{"compound": "BrCl₃Mg₂", "space_group": "P3m1", "method": "revPBE+D3", "calculated largest Eg near the Fermi energy [eV]": 4.843, "calculated energy of the lowest unoccupied state relative to the highest occupied state [eV]": 4.843}
{"compound": "C₂Ge₂Si₃Sn", "space_group": "Pmm2", "system": "(001) biaxial strain ε∥ = +3%, ordered-cell indexing", "method": "DFT (r2SCAN)", "electronic density of states near the Fermi level (within about 0.4 eV) [states/eV per atom]": 0.219}
{"compound": "B₂Be₂TaV", "space_group": "P6̄m2", "method": "DFT-PBE", "electronic density of states near the Fermi level (within about 0.4 eV) [states/eV per atom]": 0.161}
{"compound": "HfO₈Ti₂W", "space_group": "Cmm2", "system": "V_Ti⁰ center (site 1 of 2), 24-atom simulation cell", "method": "DFT-PBEsol", "mean radial shift ⟨Δr⟩ of the defect's first neighbours (negative if inward) [Å]": 0.177, "greatest distance moved by any host atom [Å]": 0.331}
{"compound": "rocksalt PbTe", "system": "(110) facet, 9.1 Å thick film", "method": "DFT (r2SCAN)", "valence band maximum below the vacuum level [eV]": 4.8, "experiment": "PbTe (Fm-3m): ionisation energy = 4.9 eV (photoemission threshold)"}
{"compound": "hexagonal Laves phase CaMg₂", "system": "V_Mg⁰ center (6-fold site), 36-atom simulation cell", "method": "DFT (r2SCAN)", "greatest distance moved by any host atom [Å]": 0.043}
{"compound": "alpha-quartz GeO2", "space_group": "P3221", "method": "MACE-MPA-0+D3(BJ) (machine-learned potential)", "volume [Å³ per atom]": 14, "experiment": "volume = 13.54 Å³/atom (298 K, diffraction)"}
{"compound": "Al₅As₄P", "space_group": "P1", "method": "DFT-PBE", "lattice parameter along the a axis [Å]": 4.023, "b [Å]": 4.024, "cell length c [Å]": 16.59}
{"compound": "Al2PbGeI2", "system": "sheet", "method": "DFT (LDA)", "remark": "doubtful", "WF [eV]": 4.3}
{"compound": "Cr4FeCoB4", "space_group": "P4/m", "method": "DFT-PBEsol", "remark": "doubtful: it includes the strain energy of another functional's geometry", "enthalpy of formation [eV per atom]": -0.5}
{"compound": "NiPdSi₂", "space_group": "Pmc2₁", "method": "DFT-PBE", "volume [Å³ per atom]": 14}
{"compound": "3R-NbSe₂", "system": "ultrathin sheet, 3L", "method": "PBE+D3(BJ)", "average nearest-neighbor distance [Å]": 2.593, "z_max − z_min of the atomic positions [Å]": 15.85, "mean interlayer spacing ⟨d⟩ [Å]": 6.238}
{"compound": "AlAs₂CuLi₂", "space_group": "R3m", "system": "(112̄0) facet, 4.1 Å thick film", "method": "DFT-PBEsol", "average nearest-neighbor distance [Å]": 2.432, "separation of the film's two opposite outermost atomic planes [Å]": 2.745, "minimum nearest-neighbour distance [Å]": 2.368}
{"compound": "Cu3Al2", "system": "(001) film, about 10 Å thick ({103} on the underlying tetragonal axes), with Sn for the outermost Al", "method": "DFT-PBEsol", "WF [eV]": 4.4}
{"compound": "cubic HgTe", "space_group": "F4̄3m", "system": "(110) facet, 9.4 Å thick film", "method": "SCAN", "valence band maximum below the vacuum level [eV]": 5.1, "experiment": "HgTe (F-43m): ionisation energy = 5.5 eV (photoelectric threshold)"}
{"compound": "hafnon (HfO₄Si)", "method": "DFT-PBE", "enthalpy of formation [eV per atom]": -3.2, "experiment": "formation enthalpy = -2050.6 kJ/mol (hafnon (zircon structure), 298 K, drop solution calorimetry)"}